Computed values

According to r2SCAN+SOC, Pb5C4Ge (Cm) has an electronic density of states near the Fermi level (within about 0.2 eV) of 0.107 states/eV per atom.
According to DFT-HSE06, Rb2AcYS4 (P2/m) has a calculated lowest direct band-gap energy E_dir of 3.449 eV.
At the DFT-r2SCAN level, tetragonal hafnium aluminum carbide (HfAlC₂) (P4/mmm) (remark: without LO-TO splitting) shows a highest-frequency Γ mode without LO–TO splitting of 669 cm⁻¹.
At the DFT-r2SCAN level, HfAu (P4/mmm) shows an ab-plane electron-phonon resistivity at room temperature of 23.63 micro-ohm cm, a phonon-limited resistivity along the c axis at room temperature of 28.71 micro-ohm cm, an electron-phonon mass enhancement parameter λ of 0.950 and an average distance an electron travels between collisions at room temperature of 2.987 nm.
At the DFT-PBEsol level, trigonal In₃Ga₃Sb₅As (P3m1) shows a single-crystal elastic constant C44 of 22.29 GPa, an isotropic Poisson ratio (VRH) of 0.283, a Vickers hardness (empirical model) of 3.698 GPa, a polycrystalline longitudinal elastic wave velocity vl of 3.796 km/s, a shear sound speed (polycrystalline) of 2.089 km/s and a θD^el of 221.8 K.
According to DFT-PBEsol, orthorhombic NbWGe₂Si₂ (Cmmm) (remark: without LO-TO splitting) has a highest-frequency Γ mode without LO–TO splitting of 363 cm⁻¹.
According to SCAN+rVV10, rhombohedral Pb₃CdS₂Se₂ (R3m) has a directionally averaged hole effective mass (harmonic mean) of 0.289 m_0.
According to GFN1-xTB (tight binding), rhombohedral ordered Sn₀.₂₅Ge₀.₇₅ (R3m) (+1% biaxial strain parallel to (0001)) has an energy difference ΔE with respect to the unstrained lattice of 1.890 meV/atom and an average in-plane stress (σxx + σyy)/2 (tensile > 0) of 1.135 GPa.
According to DFT-HSE06, cubic calcium aluminum tantalum oxide (Ca₂AlTaO₆) (Fm3̄m) has a formation energy per atom of -3.2 eV/atom.
At the DFT-PBEsol level, CaCu2SiS4 (I-42m) shows a single-crystal elastic constant C13 of 64.51 GPa, a single-crystal elastic constant C33 of 60.82 GPa, a single-crystal elastic constant C44 of 24.69 GPa, an isotropic Poisson ratio (VRH) of 0.392, a polycrystalline longitudinal elastic wave velocity vl of 5.089 km/s and a shear sound speed (polycrystalline) of 2.144 km/s.
At the DFT-HSE06 level, tetragonal iron oxide (FeO) (P4₂/mmc) (remark: not the ground state; doubtful: it relaxed to a cell whose proportions differ from the given one's by over 8%) shows a net spin moment of 2.0 μB per atom.
According to DFT-HSE06, triclinic Cu₂TlAlSeS₃ (P1) has an electron effective mass of 0.17 m_0.
At the PBEsol+SOC level, cubic Nd-Ni-Ag compound NdNi₄Ag (F4̄3m) (remark: doubtful: the run may have ended in a false, metastable or unconverged electronic or spin state) shows a net spin moment of 0.0 μB per atom.
According to PET-MAD-S 1.6 (machine-learned potential), ZnC4H4S4 (C2) has a formation energy per atom of -0.1 eV/atom.
According to DFT-HSE06, Sr2CdO3 (I4/mmm) (at 4 GPa) has a calculated bandgap energy of 3.0 eV.
According to r2SCAN+D3(BJ), rhombohedral CAsO₃ (R3̄m) has an electron effective mass of 0.31 m_0.
According to HSE12s, orthorhombic lanthanum phosphide (La₂P) (Pnnm) has a wavenumber of the lowest-lying optical phonon at the Brillouin zone centre (negative if imaginary) of 43.30 cm⁻¹.
According to DFT-PBEsol, tetragonal ordered Ga₀.₅Al₀.₅N (P4̄m2) (+1.6% biaxial strain parallel to (001)) has a volume of 11 A^3/atom.
At the MACE-MPA-0 (machine-learned potential) level, Na2CdSnSe4 (I-4) (remark: without LO-TO splitting) shows a highest-frequency Γ mode without LO–TO splitting of 208 cm⁻¹.
At the mBEEF level, Ga5P3Sb2 (R3m) shows a volume of 24 A^3/atom.
According to PET-MAD-S 1.6 (machine-learned potential), monoclinic Ca₃AlGa₂Si₂NbO₁₄ (C2) (+0.5% uniaxial deformation along [100]) has an energy difference ΔE with respect to the unstrained lattice of 0.103 meV/atom and a uniaxial tensile stress (negative in compression) of 0.557 GPa.
At the GAM level, B3N2P (I-4m2) (-2.4% uniaxial strain along [110]) shows an energy difference ΔE with respect to the unstrained lattice of 7.204 meV/atom and a uniaxial tensile stress (negative in compression) of -12.00 GPa.
According to HSEsol+SOC, tetragonal platinum cobalt silicide (PtCo₂Si₂) (P4/mbm) has a calculated bandgap energy of 0.0 eV.
At the DFT-PBEsol level, cubic Ga-Bi compound GaBi (Fm3̄m) shows a calculated bandgap energy of 0.0 eV.
According to DFT-PBEsol, tetragonal ordered Ba₀.₅Sr₀.₅Cl₂ (P4/mmm) has a volume of 29 A^3/atom.
According to SOGGA, rhombohedral ordered Cd₀.₂Zn₀.₈Se₀.₈Te₀.₂ (R3m) (-1.6% biaxial strain parallel to (112̄0)) has a volume of 24 A^3/atom.
At the MACE-MPA-0 (machine-learned potential) level, W3N2 (R-3m) (remark: doubtful: it relaxed to a cell whose proportions differ from the given one's by over 8%) shows a volume of 11 A^3/atom.
According to MACE-MPA-0 (machine-learned potential), tetragonal Nb-Rh-Al compound NbRh₄Al₅ (P4/mmm) has a VRH shear modulus G of 91.58 GPa, a Young's modulus (Voigt–Reuss–Hill average) of 236.5 GPa, a single-crystal elastic constant C11 of 293.6 GPa, a single-crystal elastic constant C12 of 132.8 GPa, a single-crystal elastic constant C13 of 145.8 GPa and a single-crystal elastic constant C33 of 262.9 GPa.
At the HSE12 level, cubic Cs₂MgGeCl₆ (Fm3̄m) shows a calculated bandgap energy of 4.3 eV.
At the DFT-HSE06 level, rhombohedral zirconium cobalt silicide (ZrCoSi₂) (R3̄m) shows a θD^el of 559.6 K.
Experiment gives CoNi (alloy, Fm-3m) an ordered moment of 1.8 μB (for Co, neutron diffuse scattering). According to DFT (LDA), rhombohedral Co-Ni compound CoNi (R3̄m) has an electronic density of states near the Fermi level (within about 0.2 eV) of 1.051 states/eV per atom, an avg. Fermi velocity vF of 3.489 10⁵ m/s, a spin polarization near EF of -66.09 % and a largest local magnetic moment (spin contribution) of 1.476 μ_B.
According to DFT-PBEsol, half-Heusler ScNiSb has a volume of 18 A^3/atom.